Simulation summary

| Formula | Space group | System | expt. | Theory | Remark | Result |
|---|---|---|---|---|---|---|
| montroydite (HgO) | Pnma | +1% biaxial strain in the (001) plane | unstrained HgO (Pnma): volume 16.07 Å³/atom (diffraction) | r2SCAN+D3(BJ) | - | volume per atom 16.4 Å^3/atom |
| Cu$_{3}$S$_{4}$Ti | No. 121 | - | - | PET-MAD-S 1.6 (machine-learned potential) | - | bulk modulus 86 GPa |
| NbRuCo2 | P4/mmm | - | - | r²SCAN | - | lowest Γ-point phonon frequency excluding acoustic modes (imaginary reported as negative) 166.0 cm-1 |
| GeRhTa | No. 216 | - | - | PBEsol | - | ν (Hill average) 0.331; longitudinal acoustic velocity (polycrystalline average) 5.151 km s⁻¹; polycrystalline transverse sound velocity 2.589 km s⁻¹; Debye temperature from elastic constants 334.9 K |
| Al5P4Sb | Imm2 | - | - | SG4 | doubtful: the gap is so narrow that the bands may be inverted | electron effective mass m* 0.31 m_e |
| Ag$_{2}$PbS$_{4}$Sr | No. 121 | uniaxial [100] strain of +0.75% | - | r²SCAN | - | average DOS within approximately ±0.2 eV of the Fermi level 0.562 states/eV per atom; elastic strain energy 0.378 meV/atom; uniaxial stress (+ tensile, − compressive) 0.638 GPa |
| Ag$_{7}$Ir | No. 225 | - | - | BEEF-vdW | - | average DOS within approximately ±0.2 eV of the Fermi level 0.380 states/eV per atom |
| GeNb$_{2}$Ni$_{2}$Si | No. 74 | - | - | MACE-MPA-0 (machine-learned potential) | - | polycrystalline transverse sound velocity 3.236 km s⁻¹; Debye temperature from elastic constants 445.4 K |
| IrMoTa$_{2}$ | No. 123 | - | - | PET-OMat-S (machine-learned potential) | without LO-TO splitting | maximum zone-center phonon frequency (no LO-TO splitting) 233 cm-1 |
| ordered Sr$_{0.75}$Ca$_{0.25}$Br$_{2}$ | No. 139 | - | - | r²SCAN | doubtful | electron effective mass m* 0.42 m_e |
| CSe$_{2}$V$_{2}$ | No. 166 | - | - | HSE06+D3(BJ) | - | volume per atom 13.8 Å^3/atom |
| ordered PbS$_{0.25}$Se$_{0.75}$ | No. 47 | - | - | M05 | - | theoretical VBM–CBM gap 1.48 eV |